- MgIn2HfO6 (R3): DFT (r2SCAN) volume 12.1 Å³/atom
- D019 Ti₃Sn (P6₃/mmc, no. 194): DFT (PBEsol) volume 17.4 Å³/atom
- Ga₄As₂BiP (I4̄, no. 82), ε_biax = -0.8% in the (110) plane: DFT (PBEsol) volume 23.7 Å³/atom
- Sr₂AuZn (Amm2, no. 38): DFT (LDA) volume 27.3 Å³/atom
- GaAl2P3 (P63mc): PET-OMat-S (machine-learned potential) volume 20.9 Å³/atom
- RbHI₂ (I4/mcm, no. 140): hybrid DFT (HSE06) volume 39.5 Å³/atom
- ZrNiCuSi₂ (I4̄m2, no. 119), -1.2% uniaxial deformation along [100]: DFT (LDA) volume 13.3 Å³/atom
- Rh₂CuSi₂ (P4/mbm, no. 127): hybrid DFT (HSE06) volume 13.0 Å³/atom
- PtCu3 (I4/mmm): DFT (LDA) volume 12.0 Å³/atom
- Au₂AgInSb (P3m1, no. 156): r2SCAN+SOC volume 22.4 Å³/atom
- KBrCl2 (R-3m): vdW-DF-cx volume 28.8 Å³/atom
- Cu3Au-type VIr₃: DFT (r2SCAN) volume 13.9 Å³/atom; vs expt.: volume = 13.83 Å³/atom (diffraction)
- Ag₂CuSnS₄ (Fmm2, no. 42): hybrid DFT (HSE06) volume 22.3 Å³/atom
- Cu₂CdPbO₂Te₂ (Fmm2, no. 42), at a pressure of 2 GPa: DFT (r2SCAN) volume 20.5 Å³/atom
- KRbRuSe2Cl4 (I-4m2): DFT (r2SCAN) volume 26.7 Å³/atom
- AlPS₄ (I4̄, no. 82), ε_biax = +1.5% in the (001) plane: DFT (PBEsol) volume 22.2 Å³/atom; vs expt.: unstrained AlPS4 (P222): volume = 23.99 Å³/atom (diffraction)